Calculated properties

| Formula | Space group | System | Functional | Cell volume per atom [Å³ per atom] | experiment |
|---|---|---|---|---|---|
| BiCuOS | P4/nmm, tetragonal | - | HSE | 16 | - |
| Nb5W3 | R-3m, rhombohedral | - | r²SCAN | 17 | - |
| Zr3Ni3Sb4 | I-43d, cubic | - | HSEsol | 18 | volume = 18.60 Å³/atom (295 K, diffraction) |
| cubic Na3PSe4 | I-43m | - | r2SCAN+rVV10 | 24 | - |
| PrPdHg | P-62m, hexagonal | - | r²SCAN | 23 | - |
| AgZnGaSe3 | I-42d, tetragonal | - | r2SCAN+rVV10 | 24 | - |
| ReSi23O48 | P1, triclinic | - | r²SCAN | 23 | - |
| Lu3BC3 | Cmcm, orthorhombic | - | r²SCAN | 14 | - |
| ordered ZnSe0.2S0.8 | R3m, rhombohedral | - | r2SCAN+rVV10 | 20 | - |
| Ta3V6C6F | P-31m, trigonal | no spin | r²SCAN | 11 | - |
| MgRuSb | P4/nmm | - | r2SCAN+rVV10 | 19 | - |
| ordered GaTe0.25Se0.75 | Cm, monoclinic | - | r²SCAN | 27 | - |
| Fe13Ti7O30 | P1, triclinic | - | r2SCAN+U | 10 | - |
| Li4Ni3Sn3Nb2O16 | Cm | - | r2SCAN+U | 11 | - |
| Sr17Cu18AgP18 | C2, monoclinic | - | HSE | 21 | - |
| Ni2TiO4 | Cmmm, orthorhombic | - | r²SCAN | 10 | - |